{"formula": "Mn3Pb", "sg": "Cmcm", "xc": "r2SCAN", "remark": "doubtful", "wavenumber of the lowest-lying optical phonon at the Brillouin zone centre (negative if imaginary) [1/cm]": 68.99}
{"formula": "Cu2SiS3", "sg": "Cmc2_1", "case": "under uniaxial strain of +1% in the [100] direction", "xc": "r2SCAN", "wavenumber of the lowest-lying optical phonon at the Brillouin zone centre (negative if imaginary) [1/cm]": 67.94, "direction-averaged optical dielectric constant": 7.798, "directionally averaged long-wavelength refractive index": 2.793}
{"formula": "HgSbOSe", "sg": "C2", "xc": "MACE-MPA-0 (machine-learned potential)", "remark": "doubtful", "wavenumber of the lowest-lying optical phonon at the Brillouin zone centre (negative if imaginary) [1/cm]": 17.93}
{"formula": "Cd3Zn3S2Te4", "sg": "P3m1", "case": "+2.25% [1-100]/[0001] shear strain", "xc": "PBEsol", "wavenumber of the lowest-lying optical phonon at the Brillouin zone centre (negative if imaginary) [1/cm]": 19.91}
{"formula": "CdHgSeTe", "sg": "P3m1", "xc": "r2SCAN", "wavenumber of the lowest-lying optical phonon at the Brillouin zone centre (negative if imaginary) [1/cm]": 19.56}
{"formula": "HfZr2Cu", "sg": "P4/mmm", "case": "+0.8% biaxial strain parallel to (001)", "xc": "LDA", "wavenumber of the lowest-lying optical phonon at the Brillouin zone centre (negative if imaginary) [1/cm]": 93.39}
{"formula": "Sc4SbGaN2", "sg": "P-6m2", "xc": "PBEsol", "wavenumber of the lowest-lying optical phonon at the Brillouin zone centre (negative if imaginary) [1/cm]": 71.11, "basal-plane resistivity due to electron-phonon scattering at 300 K [micro-ohm cm]": 22.35, "ρph(300 K) along c [micro-ohm cm]": 105.3, "λe-ph": 0.381, "electron mean free path λ (300 K) [nm]": 6.203}
{"formula": "YSH", "sg": "P6_3/mmc", "case": "+2% (11-20) biaxial strain, out-of-plane dimension fixed", "xc": "PBEsol", "wavenumber of the lowest-lying optical phonon at the Brillouin zone centre (negative if imaginary) [1/cm]": 118.9}
{"formula": "ScAuTe2", "sg": "R-3m", "xc": "PET-OMat-S (machine-learned potential)", "wavenumber of the lowest-lying optical phonon at the Brillouin zone centre (negative if imaginary) [1/cm]": 46.26}
{"formula": "ScIrGa2", "sg": "Cmcm", "case": "under uniaxial strain of -1.5% in the [010] direction", "xc": "r2SCAN", "wavenumber of the lowest-lying optical phonon at the Brillouin zone centre (negative if imaginary) [1/cm]": 73.05}
{"formula": "Al2At3", "sg": "I41/amd", "case": "on the lattice of Tl2At3", "xc": "PBEsol", "wavenumber of the lowest-lying optical phonon at the Brillouin zone centre (negative if imaginary) [1/cm]": -68.57}
{"formula": "CsAgO2", "sg": "Pmmm", "xc": "SevenNet-l3i5+D3(BJ) (machine-learned potential)", "wavenumber of the lowest-lying optical phonon at the Brillouin zone centre (negative if imaginary) [1/cm]": 55.99}
{"formula": "K2BaSnI6", "sg": "R3", "xc": "PBEsol", "wavenumber of the lowest-lying optical phonon at the Brillouin zone centre (negative if imaginary) [1/cm]": 25.49, "direction-averaged optical dielectric constant": 4.001, "directionally averaged long-wavelength refractive index": 2.000}
{"formula": "CeFeGe3", "sg": "I4mm", "case": "under an applied pressure of 5 GPa", "xc": "PET-OMat-S (machine-learned potential)", "wavenumber of the lowest-lying optical phonon at the Brillouin zone centre (negative if imaginary) [1/cm]": 107.9}
{"formula": "η-Ti3N2", "xc": "SevenNet-0 (machine-learned potential)", "wavenumber of the lowest-lying optical phonon at the Brillouin zone centre (negative if imaginary) [1/cm]": 108.3}
{"formula": "ScN", "sg": "P-6m2", "xc": "PBEsol", "wavenumber of the lowest-lying optical phonon at the Brillouin zone centre (negative if imaginary) [1/cm]": -224.6}
{"formula": "CsNO3", "sg": "Pmmn", "case": "+2% biaxial strain parallel to (100)", "xc": "PBEsol", "wavenumber of the lowest-lying optical phonon at the Brillouin zone centre (negative if imaginary) [1/cm]": 41.99, "direction-averaged optical dielectric constant": 2.492, "directionally averaged long-wavelength refractive index": 1.579, "experiment": "unstrained CsNO3 (hexagonal, P31): refractive index = 1.55"}
{"formula": "LiIrTe2", "sg": "P-3m1", "case": "+6.75% [11-20]/[1-100] shear strain", "xc": "BEEF-vdW", "wavenumber of the lowest-lying optical phonon at the Brillouin zone centre (negative if imaginary) [1/cm]": 129.9}
{"formula": "HfAuSn", "sg": "F-43m", "xc": "optB88-vdW", "wavenumber of the lowest-lying optical phonon at the Brillouin zone centre (negative if imaginary) [1/cm]": 116.0}
{"formula": "CaAuGaAl2", "sg": "I4mm", "xc": "PBEsol", "wavenumber of the lowest-lying optical phonon at the Brillouin zone centre (negative if imaginary) [1/cm]": 94.15, "basal-plane resistivity due to electron-phonon scattering at 300 K [micro-ohm cm]": 11.22, "ρph(300 K) along c [micro-ohm cm]": 11.13, "λe-ph": 0.296, "electron mean free path λ (300 K) [nm]": 13.23}
{"formula": "Ba4GeP", "sg": "P4/mmm", "case": "+1.8% [110]/[001] shear strain", "xc": "PBEsol", "wavenumber of the lowest-lying optical phonon at the Brillouin zone centre (negative if imaginary) [1/cm]": 32.08}
{"formula": "TeBiI", "sg": "P3m1", "xc": "rVV10", "wavenumber of the lowest-lying optical phonon at the Brillouin zone centre (negative if imaginary) [1/cm]": 58.71, "direction-averaged lattice contribution to the thermal conductivity at 300 K [W m-1 K-1]": 2.050, "phonon thermal conductivity perpendicular to the c-axis at 300 K [W m-1 K-1]": 2.621, "lattice thermal conductivity κL along c at 300 K [W m-1 K-1]": 0.909, "κl,avg (300 K, no isotope scattering) [W m-1 K-1]": 2.063, "experiment": "thermal conductivity = 1 W/(m K) (polycrystal, 300 K, less the electrons' part, laser flash with Dulong-Petit heat capacity), thermal conductivity = 0.86 W/(m K) (in the basal plane, 295 K, less the electrons' part)"}
{"formula": "GaAl2N2P", "sg": "Cm", "case": "+1.2% biaxial strain parallel to (100)", "xc": "PBEsol", "wavenumber of the lowest-lying optical phonon at the Brillouin zone centre (negative if imaginary) [1/cm]": 151.0, "direction-averaged lattice contribution to the thermal conductivity at 300 K [W m-1 K-1]": 41.92, "κl,avg (300 K, no isotope scattering) [W m-1 K-1]": 43.06}
{"formula": "In3NAs2", "sg": "P3m1", "xc": "PBEsol", "wavenumber of the lowest-lying optical phonon at the Brillouin zone centre (negative if imaginary) [1/cm]": 34.11}